We ran r²SCAN+rVV10 on the reaction O-[C3H9Si]* + MoF6 → O-MoF5* + [C3H9Si]F at a full inhibitor layer of (dimethylamino)trimethylsilane (bound by SiMe3(NMe2) + H* → SiC3H9* + C2H7N; 2.8 per nm²), less one molecule per cell, on amorphous SiO₂ surface with an OH density of 4.1 nm⁻² (surface cell area 1.45 nm²) (remark: not checked against measurements; an unconfirmed saddle; one patch of a glass that a learned potential made; the slab has a lower form) and found that its transition-state energy (relative to the separated reactants) is 1.05 eV and its activation barrier (from the adsorbed state) is 1.46 eV. When the molybdenum interstitial (Moᵢ) in diamond cubic Si (neutral charge state) is calculated with HSE06 (partly with r²SCAN force constants) + T-matrix and Boltzmann transport (remark: the same calculation in r2SCAN missed its lab check; from a small supercell, whose images affect the defect strongly), the threshold defect concentration (lowering the lattice thermal conductivity at 300 K by 10%) is 4.3e+18 cm⁻³ and the threshold defect concentration (lowering the lattice thermal conductivity at 300 K by 50%) is 6.1e+19 cm⁻³. When CoCp2 adsorbed on bare monoclinic ZrO2(-111) (associative (non-dissociative) adsorption at 0.75 nm⁻²) is calculated with rev-vdW-DF2//r²SCAN+rVV10 (remark: not checked against measurements), the adsorption energy (negative if bound) is -0.90 eV. When ion-pair production in the gas phase (e + SnF(OH) → SnF⁺ + OH⁻ + e) is calculated with PBE0-D3(BJ)//ωB97X-D3(BJ) (remark: not checked against measurements), the thermochemical threshold energy at 0 K is 9.71 eV. We ran r²SCAN-D4//ωB97X-D3(BJ) on gaseous Re(O)H (name: hydridooxorhenium) (remark: a ground state's spin is unsure) and found that its electronic energy of the quintet relative to the triplet is -0.08 eV. We ran ωB97M-V//ωB97X-D3(BJ) on the gas-phase dissociative electron attachment e⁻ + PH2(NMe2) → PH(NMe2) + H⁻ (remark: not checked against measurements) and found that its thermochemical threshold energy at 0 K is 2.38 eV. When an O atom (bonded to 1 In, 2 Ga and 1 Zn; 2.58 Å from the defect) at an O vacancy holding two H (charge +2; as one H on metal and a hydroxyl; the missing O was bonded to 2 In and 1 Ga; nearest metals Ga at 1.8 Å, In at 2.1 Å, In at 3.0 Å, Ga at 3.7 Å and Ga at 3.7 Å) in amorphous form of InGaZnO₄ is calculated with LAK on r²SCAN geometries (remark: such values missed their lab check; a learned potential made the glass; the sign means little, as η is near 1), the quadrupole coupling C_Q of ¹⁷O is -3.57 MHz. We ran PBEsol with a finer k-mesh on r²SCAN+rVV10 geometries on a shorted capacitor of wurtzite AlN (0001) between MoSi2(110) electrodes (8 cation planes thick, tetragonal MoSi2 strained to fit the film, abrupt single-domain model) (remark: the same calculation in HSE06 missed its lab check; an electrode reconstructed) and found that its electron barrier (interface that the polarization points away from) is 2.33 eV, its electron barrier (interface that the polarization points toward) is 2.29 eV, its hole barrier (interface that the polarization points away from) is 1.88 eV and its hole barrier (interface that the polarization points toward) is 1.93 eV. When the aqueous conversion of [Ge(C2H3O2)(C2H4O2)(OH)3] (trigonal bipyramidal, singlet, ligand bound by 2 carboxyl O, protonated at carboxyl O) to [Ge(C2H3O2)2(OH)2] (octahedral, singlet, ligand bound by 4 carboxyl O) (balanced by liquid water; ligand, in any protonation state: acetate) is calculated with r²SCAN-D4/SMD//B3LYP-D4 with no outer waters (remark: not checked against measurements), the standard Gibbs energy change at 25 °C is 8.7 kJ/mol. When the reaction N2H4* → NH2NH* + H* on Ir(111) is calculated with harmonic transition-state theory on r²SCAN+rVV10//rev-vdW-DF2 (remark: the same calculation in rev-vdW-DF2 missed its lab check on barriers), the log10 of the forward rate constant in s⁻¹ (200 °C) is 6.6, the log10 of the forward rate constant in s⁻¹ (300 °C) is 7.7, the log10 of the forward rate constant in s⁻¹ (400 °C) is 8.4, the log10 of the backward rate constant in s⁻¹ (300 °C, per site at unit coverages) is 3.5 and the log10 of the reaction probability per collision from the gas (300 °C) is 0.0. As measured, YPd2Pb (Fm-3m) has a = 6.778 Å (diffraction). When Heusler YPd₂Pb (Fm3̄m) is calculated with DFT-r2SCAN (remark: the lattice has imaginary phonons at 295 K in one or more functionals), the lattice constant a is 6.843 Å. We ran r²SCAN+rVV10 on Pca2_1 Hf₀.₅Zr₀.₅O₂:(Y,Ga) with 6.25% Y and 6.25% Ga on the cation sublattice and 3.12% charge-compensating V_O on the O sublattice (no applied stress, one SQS realization with cell contents Hf₁₄Zr₁₄Y₂Ga₂O₆₂) and found that its effective coordination number of Y is 6.6, its mean bond length of Y is 2.271 Å, its effective coordination number of Hf is 6.6, its mean bond length of Hf is 2.125 Å, its effective coordination number of Zr is 6.5 and its mean bond length of Zr is 2.136 Å. We ran TASK on r²SCAN geometries on InP (F-43m) with Se on 6.25% of the P sites (1.2×10²¹ cm⁻³) (periodic array of neutral dopants, at the undoped r2SCAN+rVV10 lattice, no spin-orbit coupling) (remark: not checked against measurements) and found that its band velocity relative to the undoped band's (corrected for the array's band folding, at the Fermi surface) is 1.01, its spectral weight kept by the unfolded band (at the Fermi surface) is 86 %, its share of the band on Se (at the Fermi surface) is 4.8 % and its share of the band on the replaced atom before doping (at the Fermi surface) is 2.9 %. We ran r²SCAN+rVV10 on the reaction [C2H5S]* + HfCl4 → Cl* + [C2H5S]HfCl3 at a full inhibitor layer of ethanethiol (bound by EtSH → C2H5S* + ½ H2; 6.1 per nm²) on bare copper(111) (surface cell area 1.48 nm²) (remark: not checked against measurements; the separated products may be too high) and found that its reaction energy (from the separated reactants to the separated products) is 0.72 eV. When an ordered monolayer of the phosphonic acid C6H7O3P (R-PO(OH)2 → RPO3H* + ½ H2, R = phenyl) on bare Ru(0001) is calculated with rev-vdW-DF2 (remark: this kind of calculation missed its lab check), the packing density with the lowest energy per molecule (out of 3.17, 3.97 and 4.54) is 3.97 molecules/nm². We ran DFT-r2SCAN on an O atom (bonded to 1 In, 1 Ga and 1 Zn; 2.89 Å from the defect) at an O vacancy (charge 0; the missing O was bonded to 2 Ga and 1 Zn; nearest metals Ga at 1.4 Å, Ga at 1.6 Å, Zn at 1.7 Å, Ga at 3.1 Å and Ga at 3.5 Å) in amorphous mixed oxide of indium, gallium and zinc in the atomic proportions 1:1:4 (remark: not checked against measurements; a learned potential made the glass; with the core hole its sign may differ) and found that its initial-state O 1s binding-energy shift (relative to its element's mean in the defect-free film) is -0.35 eV and its initial-state O 1s binding-energy shift (relative to the same atom without the defect) is 0.08 eV.